Calculated properties

Experimentally, SiO2 (Cc) at ambient pressure has a volume of 14.74 Å³/atom (diffraction). When silicon dioxide (SiO2) (Cc) (P = 6 GPa) is calculated with r2SCAN, the volume is 12.5 Å³ per atom.
When Al2 Ga1 N3 (I4/mmm) is calculated with rev-vdW-DF2, the volume is 8.9 Å³ per atom.
Experimentally, InP (F-43m) has a band gap of 1.29 eV (zinc-blende). We ran GW (G0W0@PBE) on zinc-blende InP (F-43m) and found that its calculated smallest direct gap is 1.194 eV.
In experiments on unstrained GeO2 (P42/mnm), the C12 is 188.2 GPa (single crystal, ultrasonics) and the C13 is 187.4 GPa (single crystal, ultrasonics). In experiments on unstrained GeO2 (rutile structure, P42/mnm), the shear modulus is 150.8 GPa (298 K, isotropic average) and the C11 is 337.2 GPa (298 K). In experiments on unstrained GeO2 (tetragonal, P42/mnm), the Young's modulus is 378 GPa. We ran PBEsol on argutite (germanium oxide) (+0.5% (001) biaxial strain) and found that its shear modulus (Hill average) is 129.2 GPa, its Young's modulus (Hill average) is 323.8 GPa, its elastic constant C11 is 276.1 GPa, its elastic constant C12 is 157.7 GPa and its elastic constant C13 is 161.6 GPa.
We ran rigid-ion Morse (force field) on Ca1 O4 Zn3 (P-43m) and found that its volume is 13.1 Å³ per atom.
Experiment gives unstrained NaN3 (CsCl2I type, R-3m) a = 3.637, c = 15.209 Å. Experiment gives unstrained NaN3 (R-3m) a density of 1.85 g/cm³ (298 K). We ran PBEsol on beta-sodium azide (uniaxially strained by +3% along [11-20]) (remark: doubtful: the cells may differ in a second way, such as a distortion that only some of them made, so their differences needn't come from the stated change) and found that its lattice constant c is 15.15 Å, its density is 1.863 g/cm³, its mean distance to the nearest neighbour is 1.502 Å, its shortest distance from Na to its first shell of neighbours is 2.462 Å, its longest distance from Na to its first shell of neighbours is 2.531 Å and its mean transverse strain is -1.602 %.
When YB2 (P6/mmm) (on the lattice of LuB2) is calculated with r2SCAN, the density of states within about 0.2 eV of the Fermi level is 0.267 states/eV per atom, the mean Fermi velocity is 6.562 10⁵ m/s, the Drude plasma energy (mean over directions) is 5.317 eV, the Drude plasma energy (in the basal plane) is 5.563 eV, the Drude plasma energy (along c) is 4.787 eV and the resistivity times mean free path, ρλ (mean over directions) is 11.91 10⁻¹⁶ Ω m².
Experiment gives unstrained GaP (F-43m) a band gap of 2.26 eV (300 K). When cubic gallium(III) phosphide (+1.6% (001) biaxial strain) is calculated with GW (G0W0@LDA), the calculated band gap is 1.99 eV.